Computed values

## manganese titanate (No. 161), -0.75% biaxial strain parallel to (0001)
GGA-PBEsol results
largest spin moment on one atom: 4.031 μB
energy relative to the unstrained cell: 1.286 meV/atom
mean in-plane stress, positive in tension: -2.313 GPa
experiment: unstrained MnTiO3 (R3c): ordered moment 3.9 μB (for Mn, at 2 K, by neutron diffraction)

## chromium vanadate (No. 63), lattice parameters set to CrPO4 values
r²SCAN results
largest spin moment on one atom: 2.790 μB
experiment: unstrained CrVO4 (Cmcm): ordered moment 2.1 μB (for Cr, 4.2 K)

## K2Na4Mn3O6 (No. 15)
PBE+U results
largest spin moment on one atom: 4.510 μB

## chromium tribromide, freestanding sheet
r²SCAN+rVV10 results
largest spin moment on one atom: 3.010 μB

## ZnFe2Se4 (Fd-3m), spins ferromagnetic
GGA-PBE results
largest spin moment on one atom: 0.987 μB

## Mn9Co2ZnO16 (No. 5)
PBE+U results
largest spin moment on one atom: 4.550 μB

## Na5CoSO2 (P4/mmm), -0.5% biaxial strain in the (001) plane
PBE0 results
largest spin moment on one atom: 1.942 μB

## SrTlNiF6 (No. 163)
r²SCAN results
largest spin moment on one atom: 1.800 μB

## La2TiCrCo15 (No. 160)
GGA-PBE results
largest spin moment on one atom: 1.810 μB

## CrFeBr6, freestanding sheet, biaxial strain ε_∥ = +0.8%
GGA-PBE results
remark: not the ground state
largest spin moment on one atom: 3.802 μB
energy relative to the unstrained cell: 0.698 meV/atom
mean in-plane stress, positive in tension: 0.275 N/m

## Na2MnO3 (No. 12)
GGA-PBEsol results
remark: not the ground state
largest spin moment on one atom: 2.491 μB

## BaMnPAs (No. 139), +1.6% biaxial strain parallel to (110)
GGA-PBEsol results
largest spin moment on one atom: 2.903 μB
mean in-plane stress, positive in tension: 2.027 GPa

## manganese aluminate spinel
GGA-PBE results
largest spin moment on one atom: 4.363 μB
experiment: ordered moment 3.91 μB (cubic, for Mn, 4.2 K)

## sodium ferrite (No. 12), +1.5% biaxial strain parallel to (001)
LAK results
largest spin moment on one atom: 4.128 μB
experiment: unstrained NaFeO2 (β, Pna21): ordered moment 4.2 μB (for Fe, 290 K)

## Na8MnAs4 (No. 227)
GGA-PBE results
largest spin moment on one atom: 2.890 μB

## La8Ni3MnO17 (C2)
PBE+U results
largest spin moment on one atom: 3.240 μB

## CrVO4-type PVO4, -2.25% biaxial strain parallel to (001)
r²SCAN results
largest spin moment on one atom: 1.886 μB
mean in-plane stress, positive in tension: -6.346 GPa
experiment: PVO4 (Cmcm): ordered moment 0.8 μB (for V, at 2 K, by neutron diffraction, on a powder)

## Sr2FeTeO6 (No. 87)
PW91+U results
largest spin moment on one atom: 4.092 μB

## Ba2SrIrO6 (No. 225), -1% [001] uniaxial strain
r²SCAN results
remark: not the ground state
largest spin moment on one atom: 1.650 μB

## rhombohedral chromium(III) chloride
DFT-LDA results
largest spin moment on one atom: 2.743 μB
experiment: ordered moment 2.86 μB (single crystal, for Cr, 5.5 K, single-crystal neutron diffraction)

## Bi2FeAlO6 (No. 148), +2% biaxial strain parallel to (0001)
HSE results
largest spin moment on one atom: 4.217 μB

## VWO5 (No. 31), alternating spin-up and spin-down (001) planes
PBE+U results
largest spin moment on one atom: 1.004 μB

## Ir3CrO6 (No. 65)
PBE+U results
largest spin moment on one atom: 3.750 μB

## MnZnSb2O7 (No. 5), +0.8% [010] uniaxial strain
r²SCAN results
largest spin moment on one atom: 4.539 μB
energy relative to the unstrained cell: 0.049 meV/atom
uniaxial stress, positive in tension: 0.284 GPa